GaCuSeTe (Cc), -1% biaxial strain in the (100) plane; PBE; calculated direct band gap: 0.164 eV [expt.: GaCuSeTe (I-42d): band gap 1.4 eV (film, optical transmittance and reflectance)]
Ge2STe (Cm), +2% biaxial strain in the (001) plane, other dimensions held; PBEsol; calculated direct band gap: 0.390 eV
ordered SnS0.5Se1.5 (P-3m1), at 0.5 GPa; HSE06@PBE; calculated direct band gap: 1.611 eV
Ga3ScC3 (P6_3/mmc), on the lattice of ScAl3C3; HSE06; calculated direct band gap: 2.534 eV
In6TeSe2S3 (Cm), -3.6% uniaxial strain along [100]; HSE06@PBE; calculated direct band gap: 1.223 eV
Au2AsPO8 (C2); PBE0@PBE; calculated direct band gap: 4.261 eV
ordered Sn0.5Ge0.5O2 (Cc); PBE+D3(BJ); calculated direct band gap: 2.745 eV
SnGeSi2O8 (P1), +0.5% biaxial strain in the (001) plane; HSE06@PBE; calculated direct band gap: 4.901 eV
InGa2AlP4 (R3m); r2SCAN; calculated direct band gap: 1.343 eV
SbOBr, sheet; HSE06; calculated direct band gap: 2.636 eV
laffittite (HgAgAsS3); HSE06@PBE; calculated direct band gap: 2.260 eV [expt.: optical gap 1.9 eV (at an unstated temperature)]
ordered Sr0.5Ca0.5O (P-6m2); WC; calculated direct band gap: 3.305 eV
rhombohedral TiBaO3, at 15 GPa; B3LYP; calculated direct band gap: 3.718 eV [expt.: TiBaO3 (P4mm) at ambient pressure: smallest direct gap 3.05 eV (298 K, optical absorption)]
FeSi-type RuSi, at 3 GPa; PBE; calculated direct band gap: 0.334 eV [expt.: RuSi (P213) at ambient pressure: band gap 0.31 eV (activated resistivity)]
A-type Sc2O3; HSE03; calculated direct band gap: 5.268 eV [expt.: Sc2O3 (cubic, Ia-3): band gap 6.0 eV]
normal spinel SnMg2O4; PBEsol; calculated direct band gap: 2.038 eV